Simulation summary

cubic perovskite lanthanum ferrite by LAK (remark: doubtful: it includes the strain energy of another functional's geometry) → formation energy from the elements -2.8 eV/atom; vs lab value: LaFeO3 (Pnma): formation enthalpy -1351 kJ/mol, or -2.801 eV/atom (compiled experimental thermochemistry)
tantalum digermanide (space group P4/nmm, No. 129) by vdW-DF3-opt2 → formation energy from the elements -0.2 eV/atom
W3IrPt2 (space group P4/mmm, No. 123) by SCAN (remark: doubtful: it includes the strain energy of another functional's geometry) → formation energy from the elements -0.3 eV/atom
RbNaLi2Te2 (space group P4mm, No. 99) by PET-OMat-S (machine-learned potential) → formation energy from the elements -1.0 eV/atom
Sn2Pb2STe2Se (space group Pm) by PET-MAD-S 1.6 (machine-learned potential) (remark: doubtful: it includes the strain energy of another functional's geometry) → formation energy from the elements -0.4 eV/atom
Na2TaNb5O16 (space group P1, No. 1) by GGA-PBEsol (remark: doubtful: the cell isn't fully relaxed) → formation energy from the elements -2.7 eV/atom
LiTiRhSi (space group F-43m) by RPA@r2SCAN → formation energy from the elements -0.8 eV/atom
HfTi2Cr (space group Immm) by RPA@r2SCAN → formation energy from the elements 0.1 eV/atom
Cs2NaInCl4 (space group P2/m, No. 10) by SevenNet-l3i5 (machine-learned potential) → formation energy from the elements -1.6 eV/atom
Ta2AlCo5 (space group C222, No. 21) by r2SCAN meta-GGA → formation energy from the elements -0.1 eV/atom
TiAg2In4 (space group P4/mmm, No. 123) by HSE06 hybrid DFT → formation energy from the elements -0.1 eV/atom
LiBiF4 (space group I41/amd, No. 141) by DFT-LDA (remark: doubtful: it includes the strain energy of another functional's geometry) → formation energy from the elements -2.7 eV/atom